Calculated properties

Task: estimate the vdW-DF2 result for a (001) slab of orthorhombic perovskite ZrCaO3 (8.3 Å film).
Answer: E_vac − E_VBM 6.0 eV

Task: estimate the HSE result for Pt incorporated on the Ni sublattice in nickel indium telluride NiIn2Te4 [I-4, #82] (1 in 5) (remark: doubtful: the cells may be in different spin or electronic states, so their differences needn't come from the stated change).
Answer: substitution energy E_sub -0.8 eV

Task: estimate the GGA-PBEsol result for the strontium hafnium zirconium antimonide Sr2HfZrSb4 [P2/m, #10] (remark: doubtful).
Answer: DOS near EF (about ±0.4 eV) 0.263 states/eV per atom

Q: What does r²SCAN give for ordered Sr4Te2.5Se0.5 [C2/m, #12]?
A: The density is 4.173 g cm⁻³, the mean nearest-neighbour distance is 3.278 Å, the a is 30.49 Å, the b-axis lattice constant is 4.631 Å, the lattice constant c is 8.023 Å and the conventional-cell β is 95.02 degrees.

Q: What does GGA-PBEsol give for Pd incorporated on the Co sublattice (12-fold site) in gadolinium cobalt silicide GdCo9Si2 [I4_1/amd, #141] (1 in 18)?
A: The DOS near EF (about ±0.4 eV) is 1.189 states/eV per atom, the spin polarization near the Fermi level is -35.39 %, the net spin magnetization integrated over the cell is 30.53 μB and the highest spin magnetic moment among all atomic sites is 6.854 μB.

Q: What does GGA-PBEsol give for a neutral N monovacancy (next to 1 Al, 2 Ga and 1 In) in indium gallium aluminum nitride InGa5Al2N8 [P-4m2, #115] (32-atom cell, from the pure elements)?
A: The E_form is 3.4 eV.

In the lab, undoped AlBaBO3F2 (P-62c) shows an optical gap of 7.52 eV (UV absorption edge).
Q: What does r2SCAN0 give for a neutral F monovacancy in AlBaBO3F2 [P6_3/m, #176] (48-atom cell)?
A: The calculated largest energy gap near the Fermi level is 5.167 eV, the calculated energy gap between occupied and unoccupied states is 2.849 eV, the net spin magnetization integrated over the cell is 1 μB and the highest spin magnetic moment among all atomic sites is 0.038 μB.

Task: estimate the r²SCAN result for Mg3CdPt6Si2 [R3m] (remark: doubtful: the average over energy may be far from the value at the Fermi level itself, and can even change the other way).
Answer: DOS near EF (about ±0.4 eV) 0.246 states/eV per atom